Ca4 O8 Si1 Ti1 [Cmmm]
functional: MS2
remark: doubtful: it includes the strain energy of another functional's geometry
ΔH$_{mix}$ relative to Ca$_2$SiO$_4$ (I4/mmm) and Ca$_2$TiO$_4$ (I4/mmm): -22.42 meV per atom

In2 P2 S2 Se1 Te5 [P1]
functional: DD-RSH-CAM
theoretical band gap: 1.54 eV

Al1 Bi1 Cs1 H1 [P3m1]
functional: GGA-PBEsol
average volume per atom: 29.4 A^3/atom

Mg2ScNi3 [P4/mmm]
functional: MACE-MPA-0 (machine-learned potential)
E$_{form}$: -0.28 eV/atom

Co1 Nb1 Pb1 [F-43m], in the unit cell of NbIrPb
functional: WC
net magnetic moment μ: 0.00 μB/atom

Bi1 Nb1 Ti1 V1 [I4/mmm], (100) biaxial strain, ε = -0.5%
functional: PET-OMAD-S (machine-learned potential)
remark: without LO-TO splitting
highest-frequency Γ mode without LO–TO splitting: 240 cm⁻¹

Cl1 Cs3 I2 [P-3m1]
functional: r2SCANh
theoretical minimum direct band gap: 5.006 eV

AuRhO2 [P63/mmc]
functional: r²SCAN
average volume per atom: 12.7 A^3/atom

YGaAl2 [P4/mmm]
functional: r2SCAN+rVV10
remark: doubtful
average v$_F$: 7.194 10⁵ m/s

Nb4Co3Ir [I4/mmm], -4.5% uniaxial strain along [110]
functional: LDA
density of states N(E) averaged over approximately E$_F$ ± 0.2 eV: 0.917 states/eV per atom
E$_{strain}$: 7.805 meV per atom
uniaxial stress σ (positive in tension): -3.652 GPa

4H-germanium, (11-20) biaxial strain, ε = +2.4%
functional: PET-MAD-S 1.6 (machine-learned potential)
remark: without LO-TO splitting
highest-frequency Γ mode without LO–TO splitting: 277 cm⁻¹
lab value: unstrained Ge (diamond cubic, Fd-3m): highest zone-centre phonon = 300.5 cm⁻¹ (300 K, micro-Raman spectroscopy)

Ge1 Mg1 Zr2 [P4/mmm]
functional: r²SCAN
density of states N(E) averaged over approximately E$_F$ ± 0.2 eV: 0.782 states/eV per atom
average v$_F$: 3.954 10⁵ m/s
ħω_p (directional average): 4.786 eV
Drude ħω_p (ab-plane component): 5.040 eV
c-axis unscreened plasma energy: 4.231 eV
(ρλ)_avg over directions: 10.77 10⁻¹⁶ Ω m²